C9H6O7Sr (P-1): theory against experiment

Volume: expt.: 10.61 Å³/atom (200 K, diffraction) | calculated: r²SCAN+rVV10 10.18 Å³/atom